Simulation summary

DFT (r2SCAN) gives monoclinic MoP₄ (010) [C2/c] (terminated by 2 P, with 2 P beneath) a work function φ of 5.31 eV.

DFT (r2SCAN) predicts that tetragonal TbAu₂Si₂ (101) [I4/mmm] (Tb-terminated, with Au beneath) has a work function φ of 2.82 eV.

DFT (r2SCAN) predicts that rhombohedral Sc₄RuCu₂Ga (0001) [R-3m] (Sc-terminated, with Ru beneath) has a work function φ of 2.93 eV.

DFT (r2SCAN) predicts that the (110) surface of NpPd3 [Pm-3m] (ending in half a plane of Pd over NpPd) has a work function φ of 3.70 eV.

DFT (r2SCAN) predicts that rhombohedral Ni₃Cu (10-11) [R-3m] (Ni-terminated, with Ni and Ni beneath) has a work function φ of 4.60 eV.

DFT (r2SCAN) predicts that tetragonal Cu₃AlSe₄ (001) [I-42m] (terminated by a half layer of Cu, with 2 Se beneath) has a work function φ of 5.93 eV.

DFT (r2SCAN) predicts that hexagonal Zr₃Co₂CuAl₃ (10-10) [P-62m] (ZrCuAl-terminated, with Al beneath) has a work function φ of 4.36 eV.

DFT (r2SCAN) gives tetragonal EuIrSi₃ (101) [I4mm] (Eu-terminated, with Si beneath) a work function φ of 2.27 eV.

DFT (r2SCAN) gives tetragonal Sr₂Bi₂Ti₂OF₂ (001) [I4/mmm] (terminated by a half layer of Sr, with Bi beneath) a work function φ of 1.65 eV.

DFT (r2SCAN) predicts that monoclinic Y₂Cr₂C₃ (20-1) [C2/m] (C-terminated, with Cr beneath) has a work function φ of 4.37 eV.

r2SCAN+rVV10 gives the (110) surface of Cu2MgGeTe4 [I-42m] (ending in Te over 2 Cu) a work function φ of 5.37 eV.

DFT (r2SCAN) predicts that stannite-type Cu₂MnSnSe₄ (103) (terminated by a half layer of Cu, with Se and Sn beneath) has a work function φ of 5.17 eV.

DFT (r2SCAN) gives orthorhombic FeAlSi₂ (001) [Cmcm] (Si-terminated, with FeAl beneath) a work function φ of 4.14 eV.

DFT (r2SCAN) predicts that the (010) surface of Co4Ir5 [Immm] (ending in Co2Ir over 3 Ir) has a work function φ of 4.68 eV.

DFT (r2SCAN) predicts that tetragonal TiAu₄ (101) [I4/m] (terminated by a half layer of Au, with Ti beneath) has a work function φ of 4.20 eV.

DFT (r2SCAN) gives omega-Zr (10-10) [P6/mmm] (Zr-terminated, with Zr beneath) a work function φ of 3.51 eV. Experimentally, Zr (hcp, P63/mmc) has a work function of 4.1 eV (298.15 K).

DFT (r2SCAN) predicts that the (100) surface of CeN [Fm-3m] (ending in CeN over CeN) has a work function φ of 1.48 eV.

DFT (r2SCAN) predicts that monoclinic Nb₄RhPt₃ (001) [C2/m] (terminated by a half layer of Pt, with Nb, Pt, Nb and Rh beneath) has a work function φ of 4.29 eV.

DFT (r2SCAN) gives orthorhombic TaSn₂ (001) [Fddd] (Sn-terminated, with Ta beneath) a work function φ of 4.38 eV.

DFT (r2SCAN) gives the (001) surface of DyNiSb2 [P4/nmm] (ending in 2 Sb over Dy) a work function φ of 5.15 eV.

r2SCAN+rVV10 predicts that 1T-TaS₂ (0001) (S-terminated, with Ta beneath) has a work function φ of 5.20 eV. Experimentally, TaS2 (P-3m1) has a work function of 5.2 eV.

DFT (r2SCAN) predicts that tetragonal CeCo₂Ge₂ (001) [I4/mmm] (Ce-terminated, with Ge beneath) has a work function φ of 2.00 eV.

DFT (r2SCAN) predicts that orthorhombic EuGe₂ (110) [Cmmm] (terminated by a half layer of Eu, with Ge beneath) has a work function φ of 2.53 eV.

DFT (r2SCAN) gives hexagonal GdNi₄B (10-11) [P6/mmm] (Gd-terminated, with Ni beneath) a work function φ of 3.12 eV.